DFT results

| Formula | Symmetry | System | Functional | Remark | Result | observed |
|---|---|---|---|---|---|---|
| CaZnSi | P63/mmc | - | r2SCAN | - | a 4.195 angstrom; c lattice constant 8.284 angstrom; crystal density 3.513 g/cm3; nearest-neighbor distance averaged over all atoms 2.677 angstrom; shortest nearest-neighbor distance 2.422 angstrom | - |
| Cd$_{3}$ZnSe$_{2}$Te$_{2}$ | R3m, #160 | - | r2SCAN | - | a 4.407 angstrom; c lattice constant 43.27 angstrom | - |
| NiAl$_{2}$O$_{4}$ | I4$_{1}$/amd, #141 | substitutional Mn impurity at the Ni site (Mn$_{Ni}$), 1-in-4 replacement | PBEsol | - | a 5.740 angstrom; c lattice constant 8.063 angstrom; average distance from the dopant site to its 4 nearest neighbors 1.981 angstrom; relative change in volume per atom 1.127 % | - |
| ScGeTe3 | - | sheet | r2SCAN | - | a 3.964 angstrom; lattice parameter b 7.323 angstrom; thickness d from the bottommost to the topmost atom 7.013 angstrom | - |
| RhTe6Br3 | R-3c | - | r2SCAN+D3(BJ) | - | a 14.78 angstrom; c lattice constant 9.816 angstrom | a = 14.619 Å (single crystal, 293 K, single-crystal X-ray diffraction) |
| WMn$_{2}$ | Fd-3m, #227 | substitutional Ti impurity at the Mn site (Ti$_{Mn}$), 1-in-16 replacement | r2SCAN | - | a 6.670 angstrom; average distance from the dopant site to its 6 nearest neighbors 2.407 angstrom; relative change in volume per atom 1.826 % | - |
| Hf3Zr3TiN8 | R-3m | - | r2SCAN | - | a 6.340 angstrom; c lattice constant 15.62 angstrom | - |
| ScFe$_{4}$P$_{2}$ | P4$_{2}$/mnm, #136 | substitutional Ru impurity at the Fe site (Ru$_{Fe}$), 1-in-16 replacement | r2SCAN | - | a 7.164 angstrom; c lattice constant 3.557 angstrom; average distance from the dopant site to its 9 nearest neighbors 2.547 angstrom; relative change in volume per atom -0.237 % | - |
| V$_{6}$RhNi | Pm-3, #200 | - | r2SCAN | - | a 4.694 angstrom; crystal density 7.503 g/cm3; nearest-neighbor distance averaged over all atoms 2.392 angstrom; avg. distance from V to its 14 NNs 2.727 angstrom | - |
| Co$_{2}$ZnSi | Fm-3m, #225 | substitutional Ni impurity at the Si site (Ni$_{Si}$), 1-in-8 replacement | PBEsol | - | a 5.556 angstrom; average distance from the dopant site to its 8 nearest neighbors 2.464 angstrom; relative change in volume per atom 0.032 % | - |
| body-centered cubic Au | - | substitutional Ti dopant (Ti$_{Au}$), 1-in-32 replacement | PBEsol | - | a 3.241 angstrom; average distance from the dopant site to its 8 nearest neighbors 2.777 angstrom; relative change in volume per atom -0.315 % | - |
| Sr$_{3}$IrO$_{6}$ | P2$_{1}$/c, #14 | - | r2SCAN | not the ground state | a 5.816 angstrom; lattice parameter b 6.056 angstrom; c lattice constant 10.13 angstrom | - |
| GaAl5As4Sb2 | Cm | - | PBEsol | - | a 7.112 angstrom; lattice parameter b 4.136 angstrom; c lattice constant 20.36 angstrom; crystal density 4.147 g/cm3; nearest-neighbor distance averaged over all atoms 2.505 angstrom; avg. distance from As to its 4 NNs 2.493 angstrom | - |
| Cu$_{4}$CrSe$_{4}$ | I-42m, #121 | substitutional W impurity at the Cr site (W$_{Cr}$), 1-in-4 replacement | PBEsol | - | a 5.497 angstrom; c lattice constant 11.22 angstrom; average distance from the dopant site to its 4 nearest neighbors 2.423 angstrom; relative change in volume per atom 1.097 % | - |
| In$_{3}$Al$_{2}$N$_{2}$P$_{3}$ | Imm2, #44 | - | HSE06 | - | a 3.757 angstrom; lattice parameter b 3.844 angstrom; c lattice constant 26.17 angstrom; crystal density 4.563 g/cm3; nearest-neighbor distance averaged over all atoms 2.254 angstrom; shortest nearest-neighbor distance 2.045 angstrom | - |
| NbAsTe | C2/m, #12 | - | r2SCAN | - | a 6.494 angstrom; lattice parameter b 13.02 angstrom; c lattice constant 3.674 angstrom; crystal density 7.659 g/cm3; nearest-neighbor distance averaged over all atoms 2.763 angstrom; avg. distance from Nb to its 9 NNs 2.840 angstrom | - |